Simulation summary

crystal & space group & functional & result & experiment \\
\hline
BiSbS2Cl2 & Pmc2_1 & DFT-r2SCAN & optical dielectric constant calculated with r2SCAN 6.85 & - \\
NiAs-type ZrTe & - & DFT-r2SCAN & average volume per atom 24.1 Å³/atom & volume = 22.49 Å³/atom (diffraction) \\
EuTl2 & P6_3/mmc & DFT-r2SCAN & formation enthalpy -0.44 eV atom⁻¹ & - \\
rhombohedral CrCl3 & - & r²SCANh & band gap calculated with the r2SCANh hybrid functional 3.54 eV; difference between the direct and fundamental band gaps (r2SCANh) 0.06 eV & optical gap = 1.76 eV (single crystal, low-temperature absorbance) \\
CuRhO(AsO4) & C2/c & DFT-r2SCAN & mass per unit volume 5.83 g/cm3; atomisation energy per atom 4.31 eV atom⁻¹ & - \\
K3Na2Se4I & R3m & derived from HSE06 under pressure (with r²SCAN+rVV10's cells and pressures) & absolute value of dE_g/d ln V in HSE06 0.00 eV & - \\
Li3PrBi2 & P-3m1 & DFT-r2SCAN & formation enthalpy -0.85 eV atom⁻¹ & - \\
NiAs-type TiAs & - & PBEsol+DMFT at 600 K with a fixed double counting & smaller of the magnetic-ion shares of the valence and conduction band edge states in DMFT, taken as 0 when no gap exists or a wide band sets it 0.0 % & - \\